InTaO₄ (indium tantalum oxide) (Cmcm, No. 63), -2.4% equibiaxial strain in (001) / M06-SX / calculated lowest direct bandgap 5.490 eV
tetrataenite (FeNi), at 2 GPa / WC / electronic density of states near the Fermi level (within about 0.2 eV) 0.641 states/eV per atom / avg. Fermi velocity v_F 4.473 10⁵ m/s / spin polarization around the Fermi energy -20.82 % / largest single-site spin moment (m_max) 2.495 μ_B [experimental value: Fe0.5Ni0.5 (alloy, Fm-3m) at ambient pressure: ordered moment 2.54 μB (single crystal, for Fe, 300 K, disordered, neutron scattering)]
C (R3̄m, No. 166), -1% axial strain in the [0001] direction / LDA / V/N 8.8 Å³/atom [experimental value: unstrained C (Fd-3m): volume 5.67 Å³/atom (313 K, diffraction)]
HfGeO4 (I-4m2) / HSE06+BSE / binding energy E_b of the lowest-energy direct exciton 0.559 eV / optical gap (lowest bright exciton) 4.646 eV / n_BSE(589 nm) 2.083
C₁₂H₁₀P₂Te₂ (P1, No. 1), at 6 GPa / LDA / calculated E_gap 0.18 eV
rutile-type RuO₂, [110]–[001] shear strain: +3% / TASK / electronic density of states near the Fermi level (within about 0.2 eV) 0.516 states/eV per atom
Sr₂Co₄CuSb₃ (strontium cobalt copper antimonide) (P4̄m2, No. 115), lattice fixed to that of Sr₂Rh₄CuSb₃ / PBEsol / electronic density of states near the Fermi level (within about 0.2 eV) 1.020 states/eV per atom / spin polarization around the Fermi energy -22.40 % / largest single-site spin moment (m_max) 0.714 μ_B
Rb₂SBr₄ (I4/mmm, No. 139) / rMS-RPBEl / V/N 44.9 Å³/atom
Ta-Al compound Ta₆Al₇ (R3̄m, No. 166), -2% axial strain in the [112̄0] direction / PBEsol / electronic density of states near the Fermi level (within about 0.4 eV) 0.581 states/eV per atom / total energy per atom referenced to zero strain 5.519 meV/atom / applied uniaxial stress (σ > 0 for tension) -5.674 GPa
C₆H₅BrN₂ (P1̄, No. 2), at 1 GPa / rVV10 (remark: doubtful) / m_e* 3.39 m0
Ga₂Al₂NP₃ (Cm, No. 8), -1% equibiaxial strain in (100) / PET-OMat-S (machine-learned potential) / total energy per atom referenced to zero strain 2.413 meV/atom / average in-plane stress (tensile positive) -2.176 GPa
ordered LiTa₀.₇₅Nb₀.₂₅O₃ (Im3̄m, No. 229) / HSE06 / calculated lowest direct bandgap 3.558 eV